Computed values

crystal; space group; case; theory; remark; result; observed
Zr3Pd4Bi3As; I222; -; PET-OMAD-S (machine-learned potential); -; cell volume per atom 22.8 Å³ per atom; -
ZnSiN2; #156; -; r²SCAN; -; directionally averaged hole effective mass (harmonic mean) 0.743 mₑ; -
Ga2InAsSb2; #119; -; PET-MAD-S 1.6 (machine-learned potential); -; "Voigt–Reuss–Hill shear modulus 27.71 GPa; polycrystalline Young's modulus (Hill) 70.14 GPa; elastic tensor component C11 91.53 GPa; elastic tensor component C12 20.44 GPa; elastic tensor component C13 37.23 GPa; elastic tensor component C33 76.26 GPa"; -
Al3NPAs; #44; under 7.5 GPa; r2SCAN-L; -; cell volume per atom 16.0 Å³ per atom; -
SnIn2MgO6; #146; +1% [1-100] uniaxial strain; HSE06+BSE; -; index of refraction n at a wavelength of 589 nm accounting for electron-hole attraction 2.104; -
Ga2SrO4; #4; -; MACE-MPA-0 (machine-learned potential); -; cell volume per atom 15.2 Å³ per atom; Ga2SrO4 (P21/c): volume 14.42 Å³/atom (diffraction)
CaIr2SiGe; I4mm; +2% biaxial strain in the (100) plane, other dimensions held; MS1; -; calculated energy band gap 0.00 eV; -
SnS2; #227; -2.4% [001] uniaxial strain; HSE06; -; cell volume per atom 23.4 Å³ per atom; -
Rh2Re; #63; +1% (010) biaxial strain; r²SCAN; -; "maximum first-shell Re–neighbour separation r_max 2.730 Å; εzz (z normal to the (010) plane) -0.664 %"; -
InSbS4; #12; -; PET-OMAD-S (machine-learned potential); -; "Voigt–Reuss–Hill shear modulus 17.03 GPa; polycrystalline Young's modulus (Hill) 41.95 GPa; Hill-averaged Poisson ratio 0.232; speed of sound (longitudinal, polycrystalline) 3.322 km s⁻¹; shear sound speed (polycrystalline) 1.963 km s⁻¹; elastic Debye temperature θD 228.2 K"; -
Zn2AgTa; #99; -; PBEsol; -; "elastic tensor component C13 111.1 GPa; elastic tensor component C33 164.4 GPa; elastic tensor component C44 92.62 GPa; direction-averaged ωp 5.409 eV; Drude ħω_p (ab-plane component) 5.883 eV; unscreened plasma frequency along c 4.306 eV"; -
Ag2In2SeS3; C2; +0.5% biaxial strain in the (001) plane; evGW0@r2SCAN; -; calculated minimum direct band gap 1.173 eV; -
Ag3Sb; #59; +0.75% (010) biaxial strain; r²SCAN; -; "lattice constant a 4.921 Å; length of lattice vector b 5.939 Å; cell parameter along the c axis 5.363 Å; crystallographic density Dx 9.435 g/cm^3; average nearest-neighbor distance ⟨dNN⟩ 2.956 Å; shortest Ag–neighbor distance in the first coordination shell 2.947 Å"; "Ag3Sb (Pmmn): a = 4.85, b = 5.99, c = 5.24 Å (diffraction, on the paper's own axes); unstrained Ag3Sb (dyscrasite): density 9.74 g/cm³ (natural mineral)"
AuIr5; #123; -; r²SCAN; without LO-TO splitting; highest phonon wavenumber at q = 0 (without LO–TO splitting) 200 cm-1; -
AlGa2BAs4; #111; -; PBEsol; -; cell volume per atom 20.2 Å³ per atom; -
GaAlIn2Se4; #5; -; r²SCAN; -; "directionally averaged hole effective mass (harmonic mean) 0.463 mₑ; Γ-point frequency of the computational cell's topmost phonon branch 380.5 cm-1"; -
RhTi2Mg; #99; under 6 GPa; HISS; -; cell volume per atom 15.5 Å³ per atom; -
ordered ZnS0.8Te0.2; #119; -; PBEsol; -; "directionally averaged hole effective mass (harmonic mean) 0.453 mₑ; Voigt–Reuss–Hill shear modulus 31.44 GPa; polycrystalline Young's modulus (Hill) 82.23 GPa; elastic tensor component C11 124.6 GPa; elastic tensor component C12 33.62 GPa"; -
AgLaCs2Br6; #225; -; HSE06; -; calculated minimum direct band gap 5.148 eV; -
AlCuAgIr; #216; using the IrPdCuAl cell parameters; r²SCAN; -; lowest ω_opt(Γ) (< 0 if imaginary) 151.4 cm-1; -
Pb6SSe5; #12; -; PBEsol; -; "lowest ω_opt(Γ) (< 0 if imaginary) 38.58 cm-1; direction-averaged lattice contribution to the thermal conductivity at 300 K 1.550 W m-1 K-1; mean κ_lat of the monoisotopic crystal at T = 300 K 1.554 W m-1 K-1"; -
B6P2AsSb3; P3m1; -; PET-OMat-S (machine-learned potential); -; heat of formation 0.18 eV/atom; -
CaScNi2As2; P-3m1; -; vdW-DF-C09; -; density of states within about 0.2 eV of the Fermi energy 0.680 states/eV per atom; -
NbTiGe; #139; using the TiVGe cell parameters; r²SCAN; -; density of states within about 0.2 eV of the Fermi energy 0.440 states/eV per atom; -